Compound & Space group & System & Theory & Result & experimental value \\
\hline
orthorhombic MnNb2O6 & Pbcn, #60 & - & r²SCAN+rVV10, with faces that a learned potential relaxed and DFT didn't & nanoparticle formation energy ΔE_f at a size of 5 nm, using slab models relaxed only with a machine-learned interatomic potential -2.692 eV/atom & - \\
inverse Heusler CoMn2Si & - & (110) face, slab: large & RPBE & DFT-RPBE adsorption energy E_ads of C 1.58 eV; DFT-RPBE adsorption energy E_ads of O -0.74 eV; RPBE adsorption energy of C relative to that of O 2.324 eV & - \\
rhombohedral SbSiTe3 & R-3, #148 & - & HSE06 hybrid DFT & calculated direct gap E_g^dir 1.13 eV; calculated band gap including spin-orbit coupling 0.85 eV & band gap 0.6 eV (powder, optical absorption edge) \\
Li2PbO3 & C2/c & - & HSE06 hybrid DFT & calculated direct gap E_g^dir 3.03 eV; calculated band gap including spin-orbit coupling 3.00 eV & - \\
tetragonal BeCdS2 & I-42d, #122 & - & HSE06 with spin-orbit coupling where it matters, averaged at 300 K, over all directions & average hole effective mass (HSE06) 0.85 m0 & - \\
NbS3-HP & - & - & r²SCAN+D4 & exfoliation energy normalised by in-plane area 19.1 meV/Å²; exfoliation energy without dispersion correction 5.54 meV/Å² & - \\
cubic GaNb6Sn & Pm-3, #200 & (201) face & r2SCAN meta-GGA & surface energy per unit area 2.00 J/m2 & - \\
hexagonal CuSiY & P63/mmc, #194 & - & DFT (PBEsol) & formation energy from the elements -0.73 eV/atom & - \\
tetragonal Al8Cr4Dy & I4/mmm, #139 & - & r²SCAN+rVV10 & equilibrium crystal shape (ECS) elongation 1; degree of flatness of the equilibrium particle shape 1; surface area fraction of the dominant form on the equilibrium crystal shape 28 %; average surface energy of the equilibrium crystal shape 1.82 J/m2; E_form (5 nm NP) -0.073 eV/atom; sphericity of the Wulff shape 0.96 & - \\
hexagonal NSnZr2 & P63/mmc, #194 & (10-12) face & r2SCAN meta-GGA & surface energy per unit area 1.50 J/m2 & - \\
fresnoite-type O8Rb2V3 & - & - & r²SCAN+U+rVV10 & D_calc 3.48 g/cm³; decomposition energy (negative if stable) -11 meV atom⁻¹ & - \\
monoclinic Cd2CuInS4 & Cm, #8 & - & HSE06 hybrid DFT & formation energy from the elements -0.67 eV/atom & - \\